Calculated properties

Compound & Symmetry & Case & measured & Theory & Remark & Volume [Å³ per atom] \\
\hline
C3Cu2S3 & #2 & under 3 GPa & - & DFT-r2SCAN & - & 13.9 \\
Ag3HfPt2Sc2 & #38 & - & - & DFT-PBEsol & - & 18.4 \\
CdMnO3 & #140 & - & - & DFT-PBEsol & not the ground state & 10.2 \\
Ag2Au8NbTa & #123 & -0.75% [001] uniaxial strain & - & PET-OMat-S (machine-learned potential) & - & 17.8 \\
BrCa4ClP2 & #82 & - & - & DFT-r2SCAN & - & 34.3 \\
CoO2S2Sr2Zn & #156 & - & - & DFT-PBEsol & - & 18.2 \\
AlNi6Ti5 & #71 & - & - & DFT-HSE06 & - & 13.1 \\
stannite CuInMn2Se4 & - & -0.5% [110] uniaxial strain & - & DFT-PBEsol & - & 23.4 \\
Ag2Au4Li3 & #12 & - & - & DFT-HSE06 & - & 16.5 \\
Ti4GeC2P & P-6m2 & - & - & DFT-PBEsol & - & 12.7 \\
As2CaCu2Mg & #164 & - & - & DFT (LDA) & - & 17.1 \\
Ag2Li2TiS4 & I-42m & -2% uniaxial strain along [001] & - & PET-OMat-S (machine-learned potential) & - & 21.3 \\
NiCu6 & C2/m & +1.5% uniaxial strain along [010] & - & MEAM (force field) & - & 11.7 \\
HgMg3S3Se & #38 & - & - & DFT-HSE06 & - & 24.3 \\
Al2Au6IrNi3 & #156 & - & - & PET-OMat-S (machine-learned potential) & - & 16.3 \\
AlN & Fm-3m & -2% uniaxial strain along [110] & unstrained AlN (P63mc): volume = 10.43 Å³/atom (diffraction) & DFT-r2SCAN & - & 8.1 \\